First-principles data

| compound | symmetry | case | experimental value | theory | result |
|---|---|---|---|---|---|
| TaN (tantalum nitride) | P6$_3$/mmc, hexagonal | - | a = 3.048, c = 4.918 Å (diffraction); TaN (phase not stated): density = 13.8 g/cm³ (given as specific gravity) | DFT-PBEsol | lattice constant a 2.893 Å; lattice constant c 5.864 Å; density 15.24 g/cm³; mean distance to the nearest neighbour 2.222 Å; shortest distance between two atoms 2.222 Å |
| KS (dipotassium disulfide) | P$\bar{6}$2m, hexagonal | - | a = 8.49, c = 5.84 Å (Na2O2 type, X-ray diffraction) | DFT-PBE | lattice constant a 8.584 Å; lattice constant c 5.923 Å |
| AlGaNP | R3m, rhombohedral | - | - | DFT-PBEsol | lattice constant a 3.507 Å; lattice constant c 17.40 Å |
| Na$_3$Sn | I4/mmm, tetragonal | Bi substituting for Sn (BiSn), 1 in 8 | - | DFT-PBEsol | lattice constant a 4.862 Å; lattice constant c 9.301 Å; mean distance from the doped site to its 12 nearest neighbours 3.393 Å; change in volume per atom 0.293 % |
| alpha-titanium | P6$_3$/mmc, hexagonal | - | a = 2.95, c = 4.683 Å (α, hcp, commercially pure), density = 4.5 g/cm³ (298 K) | DFT-PBE | lattice constant a 2.934 Å; lattice constant c 4.640 Å; density 4.596 g/cm³; mean distance to the nearest neighbour 2.873 Å; mean distance from Ti to its 12 nearest neighbours 2.903 Å |
| ReSTe | I$\bar{4}$m2, tetragonal | Ta substituting for Re (TaRe), 1 in 8 | - | DFT-PBE | lattice constant a 7.194 Å; lattice constant c 10.26 Å; mean distance from the doped site to its 3 nearest neighbours 2.390 Å; change in volume per atom 1.111 % |
| SnSiO4 | I41/amd | - | - | DFT-PBE | lattice constant a 6.560 Å; lattice constant c 6.134 Å |
| B20 cobalt monosilicide | P2$_1$3, cubic | - | a = 4.447 Å (FeSi type (B20), X-ray diffraction) | DFT-PBEsol | lattice constant a 4.386 Å |
| GdLi | Pm$\bar{3}$m, cubic | - | - | DFT-PBEsol | lattice constant a 3.686 Å; density 5.443 g/cm³; mean distance to the nearest neighbour 3.192 Å; shortest distance between two atoms 3.192 Å |
| GeBiSbS4 | R3m | - | - | rVV10 | lattice constant a 3.991 Å; lattice constant c 37.51 Å; density 5.118 g/cm³; mean distance to the nearest neighbour 2.739 Å; mean distance from Ge to its 6 nearest neighbours 2.768 Å |
| ordered In$_{0.25}$Ga$_{0.75}$Te$_{0.5}$Se$_{0.5}$ | P3m1, trigonal | - | - | PBE+D3(BJ) | lattice constant a 3.996 Å; lattice constant c 16.40 Å |
| Y3Pd4 | R-3 | Au substituting for Pd (site 2 of 3), 6.25% Au | - | DFT (r2SCAN) | lattice constant a 13.25 Å; lattice constant c 5.731 Å; mean distance from the doped site to its 8 nearest neighbours 2.981 Å; change in volume per atom 0.565 % |
| Mn$_2$CrO$_4$ | C2/c, monoclinic | Cl substituting for O (ClO) (next to 2 Cr and 2 Mn), 1 in 16 | - | DFT (r2SCAN) | lattice constant a 8.428 Å; lattice constant b 8.716 Å; lattice constant c 5.993 Å; mean distance from the doped site to its 4 nearest neighbours 2.445 Å; change in volume per atom 4.222 % |
| LaYO$_3$ (lanthanum yttrium oxide) | C2/m, monoclinic | - | - | DFT (r2SCAN) | lattice constant a 13.58 Å; lattice constant b 3.836 Å; lattice constant c 6.538 Å; density 6.087 g/cm³; mean distance to the nearest neighbour 2.301 Å; β of the conventional cell 117.9 ° |
| Pt$_2$Ru$_3$ | I4/mmm, tetragonal | Pd substituting for Pt (PdPt), under -0.8% of biaxial strain in the (001) plane, 10% Pd | - | DFT-PBE | lattice constant a 2.698 Å; lattice constant c 19.73 Å; mean distance from the doped site to its 12 nearest neighbours 2.776 Å; change in volume per atom -0.130 % |
| ordered CuIn$_{0.25}$Ga$_{0.75}$O$_2$ | P2/m, monoclinic | Sn substituting for Ga (SnGa) (site 1 of 3), 1 in 6 | - | DFT (r2SCAN) | lattice constant a 5.391 Å; lattice constant b 3.095 Å; lattice constant c 11.54 Å; mean distance from the doped site to its 6 nearest neighbours 2.110 Å; change in volume per atom 3.932 % |
| GeSi3O8 | Pmmm | - | - | DFT-PBEsol | lattice constant a 2.734 Å; lattice constant b 6.004 Å; lattice constant c 6.033 Å |
| Hf3Zr2S5Te5 | P3m1 | I substituting for Te (site 3 of 5), 6.67% I | - | PBE+D3(BJ) | lattice constant a 3.737 Å; lattice constant c 31.20 Å; mean distance from the doped site to its 3 nearest neighbours 2.956 Å; change in volume per atom 0.192 % |
| MoAlB MAB phase | Cmcm, orthorhombic | W substituting for Mo (WMo), 10% W | - | DFT (r2SCAN) | lattice constant a 3.202 Å; lattice constant b 13.97 Å; lattice constant c 3.098 Å; mean distance from the doped site to its 6 nearest neighbours 2.350 Å; change in volume per atom -0.033 % |
| ordered Mg$_{0.75}$Zn$_{0.25}$S$_{0.5}$Te$_{0.5}$ | Cmm2, orthorhombic | - | - | DFT-PBEsol | lattice constant a 8.405 Å; lattice constant b 8.522 Å; lattice constant c 5.895 Å |
| MoN (molybdenum mononitride) | P6$_3$/mmc, hexagonal | W substituting for Mo (WMo) (site 1 of 2), 25% W | - | DFT-PBEsol | lattice constant a 2.835 Å; lattice constant c 11.34 Å; mean distance from the doped site to its 6 nearest neighbours 2.121 Å; change in volume per atom 0.551 % |
| TiTaSi$_2$ | P$\bar{6}$m2, hexagonal | Hf substituting for Ta (HfTa), 1 in 9 | - | DFT (r2SCAN) | lattice constant a 2.931 Å; lattice constant c 8.305 Å; mean distance from the doped site to its 12 nearest neighbours 2.843 Å; change in volume per atom 0.673 % |
| CuInSe$_2$ (copper indium diselenide) | P$\bar{4}$m2, tetragonal | - | CuInSe2 (chalcopyrite, I-42d): density = 5.77 g/cm³ | DFT-PBEsol | lattice constant a 4.098 Å; lattice constant c 5.737 Å; density 5.798 g/cm³; mean distance to the nearest neighbour 2.451 Å; mean distance from In to its 4 nearest neighbours 2.616 Å |
| In$_2$Ga$_4$PSb$_5$ | Pm, monoclinic | Cd substituting for In (CdIn) (next to 4 Sb), 1 in 4 | - | DFT-PBE | lattice constant a 7.627 Å; lattice constant b 4.363 Å; lattice constant c 10.91 Å; mean distance from the doped site to its 4 nearest neighbours 2.772 Å; change in volume per atom -0.674 % |